Calculated properties

According to MACE-MPA-0 (machine-learned potential), TaNi₂Al (space group No. 225) has a mean atomic volume of 13.3 A^3/atom.
According to HSE12s, GeSi8C (space group R3m) (+1% biaxial strain in the (10-10) plane) has a mean atomic volume of 18.6 A^3/atom.
At the r²SCAN level, Sr₂PbGeO₄ (space group No. 25) shows a mean atomic volume of 20.6 A^3/atom.
According to LDA, RuAl2 (space group I4/mmm) has a mean atomic volume of 13.4 A^3/atom.
According to HSE06, Pd₅Si (space group No. 155) has a mean atomic volume of 14.4 A^3/atom.
At the PBEsol level, V₂W (space group No. 12) shows a mean atomic volume of 13.8 A^3/atom.
According to r²SCAN, ordered Sn₀.₅Ge₀.₅ (space group No. 44) has a mean atomic volume of 28.7 A^3/atom.
At the HSE12 level, VRh (space group P4/mmm) shows a mean atomic volume of 13.1 A^3/atom. As measured, VRh (P4/mmm) has a volume of 13.58 Å³/atom (diffraction).
At the mBEEF level, ZrCuGa₂ (space group No. 129) shows a mean atomic volume of 16.3 A^3/atom.
According to SCAN, BaBe₂As₂ (space group No. 139) has a mean atomic volume of 19.7 A^3/atom.
At the vdW-DF-C09 level, MgZn₂CdS₃Se (space group No. 8) shows a mean atomic volume of 22.2 A^3/atom.
At the PET-OMAD-S (machine-learned potential) level, Zn₃S₂Te (space group No. 160) shows a mean atomic volume of 22.0 A^3/atom.
According to r²SCAN+D3(BJ)-ATM, BaLu₂O₄ (space group No. 227) has a mean atomic volume of 16.6 A^3/atom.
At the MACE-MPA-0 (machine-learned potential) level, SrP3 (space group C2/m) shows a mean atomic volume of 23.0 A^3/atom.
At the MACE-MPA-0 (machine-learned potential) level, RbLiCdO₂ (space group No. 156) shows a mean atomic volume of 16.3 A^3/atom.
According to rMS-RPBEl, Al₄SiGe₃P₄ (space group No. 8) (remark: doubtful: the cell isn't fully relaxed) has a mean atomic volume of 21.5 A^3/atom.
At the PBEsol level, Hf2N2Se (space group P-3m1) shows a mean atomic volume of 14.6 A^3/atom.
At the HSE06 level, PtAu₂In (space group No. 119) shows a mean atomic volume of 17.5 A^3/atom.
According to PET-MAD-S 1.6 (machine-learned potential), MnRe₃Ga₄Si₄ (space group No. 107) has a mean atomic volume of 13.3 A^3/atom.
At the r²SCAN level, CaZnSbH (space group No. 166) shows a mean atomic volume of 21.0 A^3/atom.
According to CHGNet 0.3.0 (machine-learned potential), BaCrF₆ (space group No. 166) has a mean atomic volume of 14.9 A^3/atom. Experimentally, it has a volume of 13.83 Å³/atom (diffraction).
At the PBEsol level, MnRuZn4 (space group P4/mmm) shows a mean atomic volume of 13.2 A^3/atom.
According to MACE-MPA-0 (machine-learned potential), SnGeSSe (space group R3m) has a mean atomic volume of 24.6 A^3/atom.
According to HSE06, VSi (space group No. 62) has a mean atomic volume of 12.8 A^3/atom.
According to HSE06, Pt₂InSn (space group No. 123) has a mean atomic volume of 18.0 A^3/atom.
According to MACE-MPA-0 (machine-learned potential), Ca₂BiNbO₆ (space group No. 148) has a mean atomic volume of 14.6 A^3/atom.
According to Stillinger-Weber (force field), Zn4SSeTe2 (space group Cm) (-1.5% uniaxial strain along [010]) has a mean atomic volume of 24.8 A^3/atom.
According to vdW-DF-cx, hcp potassium (space group No. 194) has a mean atomic volume of 63.1 A^3/atom. In the lab, K (Im-3m) shows a volume of 75.62 Å³/atom (diffraction).
At the PBEsol level, Cs₂NaAlBr₆ (space group No. 225) shows a mean atomic volume of 31.5 A^3/atom.
According to r²SCAN, FrCdCl₃ (space group No. 221) has a mean atomic volume of 29.5 A^3/atom.
At the PET-OMat-S (machine-learned potential) level, Cu₂HgSnSTe₃ (space group No. 8) (at 1.5 GPa) shows a mean atomic volume of 27.7 A^3/atom.
According to PBEsol, Hf₃NiIr₂Cu₃Al₃ (space group No. 44) has a mean atomic volume of 14.7 A^3/atom.